DFT results

CoNi2Pd (space group P2/m, No. 10)
functional: DFT (LDA)
density of electronic states g(E) within roughly 0.2 eV on either side of the Fermi level: 1.412 states/eV per atom
average Fermi velocity: 2.467 10⁵ m/s
electron spin polarization in an energy window around E_F: -76.94 %
largest local spin magnetic moment μ_spin: 1.739 μB

ZrN (zirconium nitride) (space group P63/mmc, No. 194), +1% uniaxial strain along [0001]
functional: PET-OMat-S (machine-learned potential)
average volume per atom: 12.2 Å³/atom
lab value: unstrained ZrN (Fm-3m): volume 11.99 Å³/atom (diffraction)

3R-MoS2 (space group R3m), +2% uniaxial strain along [0001]
functional: DFT (LDA)
energy difference ΔE with respect to the unstrained lattice: 1.136 meV/atom
uniaxial tensile stress (negative in compression): 1.022 GPa

O6Pb2SnTi (space group P4/mmm, No. 123)
functional: SCAN
harmonic average of the effective mass of holes over crystal directions: 0.501 m₀

PtTe2, sheet
functional: DFT-PBE
electron affinity χ: 4.04 eV

CdO4Zn3 (space group Cm, No. 8), +2% uniaxial strain along [100]
functional: DFT-PBE
energy difference ΔE with respect to the unstrained lattice: 1.522 meV/atom
uniaxial tensile stress (negative in compression): 1.905 GPa

cubic perovskite STO, +2.4% uniaxial strain along [111], other dimensions held
functional: SevenNet-l3i5+D3(BJ) (machine-learned potential)
energy difference ΔE with respect to the unstrained lattice: 6.407 meV/atom
uniaxial tensile stress (negative in compression): 6.973 GPa

vacancy-ordered double perovskite cesium hexachlorotungstate(IV)
functional: LAK
remark: doubtful: it includes the strain energy of another functional's geometry
ΔE_f: -1.67 eV atom⁻¹
lab value: formation enthalpy -1446 kJ/mol (298 K, combustion calorimetry)

14H-silicon carbide
functional: PBE0@PBE
calculated smallest direct gap: 4.624 eV
lab value: SiC (3C, F-43m): smallest direct gap 6.0 eV (298 K)

Br2Cl2MnZn (space group C2/m, No. 12), on the lattice of MnNiCl2Br2
functional: rVV10
average distance from each atom to its closest neighbor: 2.554 Å
mean distance between the zinc site and the 6 closest atoms: 2.553 Å

lautite (CuAsS) (space group Pnma), +0.5% biaxial strain in the (010) plane
functional: DFT-r2SCAN
average volume per atom: 19.4 Å³/atom
lab value: unstrained CuAsS (Pnma): volume 19.37 Å³/atom (diffraction)

Cr2GeO4F2 (space group Pnma), on the lattice of V2GeO4F2
functional: HSEsol
calculated bandgap: 4.12 eV

GaLuO3 (space group R-3, No. 148)
functional: r2SCAN+D4
second-order elastic constant C33: 284.4 GPa
second-order elastic constant C44: 76.71 GPa
VRH Poisson's ratio: 0.336
aggregate compressional wave velocity V_P: 5.851 km/s
S-wave velocity of the polycrystalline material: 2.908 km/s
Debye temperature from elastic constants: 431.3 K

KLiNb2O6 (space group R3m, No. 160), +0.8% biaxial strain in the (0001) plane
functional: DFT-PBE
calculated bandgap: 2.09 eV

YAlO3 (yttrium orthoaluminate) (space group R32, No. 155)
functional: MACE-MPA-0 (machine-learned potential)
polycrystalline shear modulus in the Voigt-Reuss-Hill approximation: 75.18 GPa
Young's modulus E in the Hill approximation: 197.1 GPa
second-order elastic constant C11: 305.6 GPa
second-order elastic constant C12: 140.6 GPa
second-order elastic constant C13: 114.1 GPa
second-order elastic constant C33: 234.0 GPa

Fe2IrPd5 (space group I4/mmm), at 8 GPa
functional: DFT-PBE
density of electronic states g(E) within roughly 0.2 eV on either side of the Fermi level: 0.908 states/eV per atom
electron spin polarization in an energy window around E_F: -27.33 %
largest local spin magnetic moment μ_spin: 3.174 μB

Hg2SeTe (space group P2, No. 3)
functional: HSE06@PBE
calculated smallest direct gap: 0.917 eV

AlGa3Sb4 (space group P3m1, No. 156), +2.25% shear strain between [1-100] and [11-20]
functional: PET-OMAD-S (machine-learned potential)
energy difference ΔE with respect to the unstrained lattice: 1.055 meV/atom
τ_shear: 0.548 GPa

In2SeTe (space group R3m, No. 160)
functional: PBE+D3(BJ)
remark: doubtful: the gap is so narrow that the bands may be crossed or inverted
calculated smallest direct gap: 0.114 eV

I2MoN2Ta (space group P-6m2, No. 187)
functional: DFT-r2SCAN
density of electronic states g(E) within roughly 0.2 eV on either side of the Fermi level: 0.661 states/eV per atom

AgLiNb2O6 (space group R3, No. 146), +3.6% biaxial strain in the (0001) plane, other dimensions held
functional: HSE06@PBE
calculated smallest direct gap: 4.628 eV

AlCu2GaO4 (space group P2/m, No. 10), at 7.5 GPa
functional: PBE+D3
remark: doubtful
harmonic average of the effective mass of holes over crystal directions: 1.038 m₀

MoReSe8W2 (space group P3m1, No. 156), at 4 GPa
functional: GFN1-xTB (tight binding)
average volume per atom: 17.9 Å³/atom

HfZr2TiSe8 (space group P2/m), +0.5% biaxial strain in the (100) plane
functional: r2SCAN+D3(BJ)
calculated bandgap: 0.32 eV